* NaCl-type CeN, neutral Va_{Ce}, 32 atoms/cell: DFT-PBEsol (remark: doubtful: the cells may be in different spin or electronic states, so their differences needn't come from the stated change) total spin magnetic moment of the cell 0.771 μB
* MoWTi4Al6 intermetallic (Cm, monoclinic): DFT-r2SCAN average nearest-neighbor distance around W (CN = 12) 2.797 Å, average nearest-neighbor distance around Mo (CN = 12) 2.799 Å
* Sc12FeAl3 intermetallic (P4/mmm, tetragonal): DFT-r2SCAN (remark: doubtful) density of electronic states g(E) within roughly 0.4 eV on either side of the Fermi level 0.967 states/eV per atom, spin polarisation in the vicinity of the Fermi level 34.31 %
* Y2Pd3AuZn10 intermetallic (Cm, monoclinic): DFT-PBEsol D_calc 8.392 g/cm^3, average nearest-neighbour interatomic distance 2.590 Å, a 10.52 Å, unit cell dimension b 7.659 Å, c 7.030 Å, conventional-cell β 109.7 degrees
* HgIrCl6 (mercury iridium chloride) (C2, monoclinic), 2D sheet, 1 ML: BEEF-vdW WF 7.16 eV
* A15 AuTa3 (Pm-3n, cubic), Nb_{Au}, with 12.5% niobium: DFT-r2SCAN a 5.217 Å, avg. dopant–NN distance (12 neighbors) 2.894 Å, atomic volume change ΔΩ/Ω_0 0.480 %
* NiBi2 (Pa-3), (110) surface, 9.2 Å film: rev-vdW-DF2 WF 4.22 eV
* CrAl7 intermetallic (Fm-3m, cubic), neutral He_{i}, 32 atoms/cell: DFT-HSE06 density of electronic states g(E) within roughly 0.4 eV on either side of the Fermi level 0.330 states/eV per atom, spin polarisation in the vicinity of the Fermi level -7.21 %, total spin magnetic moment of the cell 13.04 μB, highest spin magnetic moment among all atomic sites 3.649 μB
* Al2MgSSe3 (Cm, monoclinic): PET-OMat-S+D3(BJ) (machine-learned potential) B_0 43 GPa
* CaLa2Ni4Ga2 intermetallic (C2/m, monoclinic): DFT-PBEsol (remark: without LO-TO splitting) highest Γ-point phonon frequency 282 cm⁻¹
* W2TiSi2C5 (P3m1), neutral Si vacancy (site 2 of 2), 40-atom cell, from the pure elements: DFT-HSE06 (remark: doubtful: it includes the strain energy of another functional's geometry) E_f 3.41 eV
* Sr2SnO4 (strontium tin oxide) (Cmce, orthorhombic), Hf_{Sn}, site fraction 1/4: DFT-r2SCAN energy of substitution -5.69 eV
* Pt2Pd7 intermetallic (P-62m, hexagonal), (10-10) surface, slab thickness = 6.6 Å: DFT-r2SCAN surface energy 1.61 J m⁻²
* GeO6SrTe(11-20) slab (P312, trigonal), slab thickness = 10.2 Å: DFT-r2SCAN surface energy 1.27 J m⁻²
* Ba2NiO4 (I4/mmm), (001) surface, 19.3 Å film: MACE-MPA-0 (machine-learned potential) surface energy 0.45 J m⁻²
* TaPt2 intermetallic (I4/mmm, tetragonal): OFR2 density of electronic states g(E) within roughly 0.2 eV on either side of the Fermi level 0.403 states/eV per atom, ⟨v_F⟩ 5.237 10⁵ m/s
* NiAl (P213): MACE-MPA-0 (machine-learned potential) volume per atom 12.3 Å3/atom [measured: NiAl (Pm-3m): volume 11.96 Å³/atom (diffraction)]
* LiZrRhSn intermetallic (F-43m, cubic): optB88-vdW harmonic mean of the directional hole effective masses 0.964 m₀
* BaAg2Sb2 (barium silver antimonide) (Cmme, orthorhombic), Ca_{Ba}, site fraction 1/6: DFT-HSE06 density of electronic states g(E) within roughly 0.4 eV on either side of the Fermi level 0.231 states/eV per atom
* CoPdNi2 (P-6m2), (11-20) surface, 6.4 Å film: DFT-PBEsol density of electronic states g(E) within roughly 0.2 eV on either side of the Fermi level 1.308 states/eV per atom, spin polarisation in the vicinity of the Fermi level -71.38 %, highest spin magnetic moment among all atomic sites 2.009 μB
* Rh2Ni intermetallic (Pmmn, orthorhombic): DFT-r2SCAN volume per atom 12.9 Å3/atom
* In3Te4 (indium telluride) (R-3m, rhombohedral), Hf_{In} (site 2 of 2), site fraction 1/12: DFT-r2SCAN density of electronic states g(E) within roughly 0.4 eV on either side of the Fermi level 0.254 states/eV per atom
* S4Se3Zn7 (R3m, rhombohedral), P_{S} (site 1 of 4), with 25% phosphorus: PBEsol+U (remark: doubtful) total spin magnetic moment of the cell 0.060 μB, highest spin magnetic moment among all atomic sites 0.024 μB
* BaPdP (barium palladium phosphide) (P2_13, cubic), neutral C_{i}, 24 atoms per supercell, pure elements as reference: AM05 (remark: doubtful: it includes the strain energy of another functional's geometry) E_f 2.66 eV